Within HSE06@PBE, Ga2SeS in P3m1 (-4.5% biaxial strain in the (0001) plane, other dimensions held) is found to have a theoretical direct gap Eg,dir of 2.916 eV.
Pb₂MgMoO₆ in I4/m ((001) biaxial strain, ε∥ = -3%, ε⊥ = 0) was studied in GGA-PBE, where its electron band mass equals 1.02 m_e.
V2WTiO8 in Pm (on the lattice of Hf2WTiO8) was studied in GGA-PBEsol, where its average DOS within approximately ±0.4 eV of the Fermi level equals 0.426 states/eV per atom, its spin polarization ratio near the Fermi energy equals 71.85 % and its largest single-site spin moment (m_max) equals 1.685 Bohr magnetons.
Within PBE+D3, ZnO is found to have a theoretical band gap of 0.75 eV. When it is measured, the band gap is 3.2 eV (300 K).
Mg2AuAg in Fm-3m (-1.5% biaxial strain in the (111) plane) was studied in PET-OMAD-S (machine-learned potential), where its strain energy per atom equals 4.249 meV per atom and its mean biaxial stress (tension positive) equals -2.678 GPa.
Within GGA-PBE, cubic Na₂S (biaxially strained by +0.5% in the (001) plane) is found to have a lowest optical-branch frequency at the BZ center (negative for an imaginary mode) of 179.7 cm-1, an average high-frequency dielectric constant of 3.487, a mean long-wavelength refractive index of 1.867 and a ne − no of 0.000.
Bi₂Te₃ in R3̄m (biaxially strained by -1.2% in the (0001) plane) was studied in PBE+D3(BJ), where its strain energy per atom equals 1.923 meV per atom and its mean biaxial stress (tension positive) equals -0.780 GPa.
ordered PbHf₀.₅Ti₀.₅O₃ in Pmm2 was studied in PBE+U (remark: doubtful), where its hole effective mass (harmonic mean over directions) equals 0.573 m_e.
Cd5Sn in R32 was studied in GGA-PBEsol, where its V/N equals 21.9 A^3/atom.
rock-salt GeSe in Fm-3m was studied in rVV10, where its polycrystalline shear modulus in the Voigt-Reuss-Hill approximation equals 41.93 GPa, its Hill-averaged Young's modulus equals 100.9 GPa, its relative total energy (Pnma phase taken as zero) equals 7.63 meV per atom, its Hill-averaged Poisson ratio equals 0.203, its polycrystalline longitudinal sound velocity equals 4.595 km/s and its speed of sound (shear waves, polycrystal) equals 2.804 km/s.
Within GGA-PBE, TmAg₂In in Fm3̄m is found to have an average DOS within approximately ±0.2 eV of the Fermi level of 3.302 states/eV per atom, an average Fermi velocity of 1.012 10⁵ m/s, a spin polarization ratio near the Fermi energy of -86.73 % and a largest single-site spin moment (m_max) of 1.356 Bohr magnetons.
A sheet of GaSe was studied in PBE0@PBE, where its theoretical band gap equals 3.48 eV.
Li₄AsI in I4/mmm was studied in GGA-PBE, where its mass density equals 2.803 g/cm³, its average nearest-neighbour interatomic distance equals 2.834 Å, its unit-cell edge length a equals 6.046 Å, its unit cell dimension c equals 7.443 Å and its mean Li-site bond distance (CN = 8) equals 2.928 Å.
MgVPCl in P4/mmm (-1.5% biaxial strain in the (001) plane) was studied in GGA-PBE (remark: doubtful: differences from other cells or methods may come from unequal k-meshes, smearings or other settings), where its largest single-site spin moment (m_max) equals 2.379 Bohr magnetons.
LiBiO3 in R-3c was studied in GGA-PBE (remark: without LO-TO splitting), where its maximum zone-center phonon frequency (no LO-TO splitting) equals 585 cm-1.
Within PET-OMat-S (machine-learned potential), PbGe3 in P-4m2 is found to have a polycrystalline shear modulus in the Voigt-Reuss-Hill approximation of 23.48 GPa, a Hill-averaged Young's modulus of 60.25 GPa, an elastic constant C11 of 79.36 GPa, an elastic constant C12 of 25.27 GPa, an elastic constant C13 of 34.94 GPa and an elastic constant C33 of 67.77 GPa.
Within rigid-ion Morse (force field), ordered Sn₀.₇₅Ge₀.₂₅O₂ in Immm (ε_[010] = -0.75%, uniaxial) is found to have a strain energy per atom of 0.725 meV per atom and a σ_uniaxial (tensile > 0) of -2.759 GPa.
Within r²SCAN, AgCo₂Sn in Pmm2 is found to have a theoretical band gap of 0.00 eV.
2H-Ag was studied in GFN1-xTB (tight binding) (remark: without LO-TO splitting), where its maximum zone-center phonon frequency (no LO-TO splitting) equals 163 cm-1.
Within GGA-PBEsol, ordered K₀.₅Li₀.₅S in P6₃/mmc (remark: without LO-TO splitting) is found to have a maximum zone-center phonon frequency (no LO-TO splitting) of 503 cm-1.
fluorite-type Al2Cu in Fm-3m (-0.5% biaxial strain in the (111) plane) was studied in GGA-PBE, where its V/N equals 16.1 A^3/atom. In the lab, unstrained Al2Cu (I4/mcm) shows a volume of 14.96 Å³/atom (diffraction).
WMoSSe3 in P3m1 (-1% biaxial strain in the (0001) plane) was studied in PBE0@PBE, where its theoretical band gap equals 1.85 eV.
TiTaC₂ in Pmm2 was studied in PET-OMAD-S (machine-learned potential), where its formation energy from the elements equals -0.22 eV atom⁻¹.
Within GGA-PBE, O3-NaCoO2 in R-3m is found to have a theoretical band gap of 0.90 eV.